How well do first-principles methods describe A15 Nb3Sn?

C44: calculated: PBEsol 33.8 GPa; optB86b-vdW 28.6 GPa; rVV10 25.1 GPa; vdW-DF-cx 31.8 GPa; PBE0 8.2 GPa; RPBE 22.8 GPa; PBE 26 GPa; LDA 36.8 GPa; AM05 36.8 GPa; revPBE+D3 39.3 GPa; optB88-vdW 21.9 GPa; revPBE 23.7 GPa; BEEF-vdW 26.7 GPa; rev-vdW-DF2 27.5 GPa | expt.: 39.6 GPa (single crystal, 300 K, 24.5 at.% Sn, ultrasonic); 40.8 GPa (300 K)
Electron-phonon coupling: calculated: linear response in PBEsol 2.69; linear response in r2SCAN 1.87 | expt.: 1.7 (A15); 1.17 (polycrystal, by McMillan's formula, McMillan equation); 1.67
Volume: calculated: r2SCAN+D3(BJ)-ATM 18.46 Å³/atom; rVV10 19.17 Å³/atom; B3LYP 19.05 Å³/atom; vdW-DF3-opt2 18.44 Å³/atom; LDA 17.79 Å³/atom; MACE-MPA-0 (a learned potential that was trained on PBE), at its own relaxed structure and not DFT's 19.02 Å³/atom; SevenNet-l3i5 (machine-learned potential) 18.96 Å³/atom; PBEsol 18.15 Å³/atom; r2SCAN+D3 18.35 Å³/atom; HSE06+D3 17.55 Å³/atom; PBE 18.79 Å³/atom; PBE0 18.4 Å³/atom; r2SCAN 18.65 Å³/atom; HSE06 18.43 Å³/atom | expt.: 18.64 Å³/atom (diffraction); 18.33 Å³/atom (diffraction); 18.49 Å³/atom (diffraction)
Debye temperature: calculated: rev-vdW-DF2 244 K; rVV10 244 K; vdW-DF-cx 257 K; LDA 265 K; BEEF-vdW 242 K; AM05 264 K; revPBE 227 K; revPBE+D3 284 K; PBE0 119 K; PBEsol 257 K; PBE 235 K; vdW-DF3-opt2 247 K; PBE+D3 265 K; RPBE 224 K | expt.: 234 K (polycrystal, 98.3% dense, calorimetric, T^3 term of the normal-state heat capacity below 22 K); 228 K (calorimetric, low-temperature limit); 233.7 K (A15, partly tetragonal below about 40 K, 0 K, calorimetric, relaxation calorimetry)
Density: calculated: r2SCAN+rVV10 8.92 g/cm³; r2SCAN 8.848 g/cm³; PBEsol 9.093 g/cm³; PBE 8.78 g/cm³; LDA 9.27 g/cm³ | expt.: 8.95 g/cm³ (Cr3Si type)
Young's modulus: calculated: revPBE 79.2 GPa; BEEF-vdW 90.1 GPa; rVV10 91.7 GPa; RPBE 77 GPa; PBEsol 102 GPa; LDA 109 GPa; rev-vdW-DF2 92.7 GPa; revPBE+D3 125 GPa; PBE 85 GPa; PBE0 22.7 GPa; optB88-vdW 79.4 GPa; PBE+D3 109 GPa; r2SCAN 88 GPa; optB86b-vdW 95 GPa | expt.: 130 GPa (A15, polycrystal, 300 K, reacted layer, about 1-2 at.% Cu, slightly Sn-poor, vibrating reed)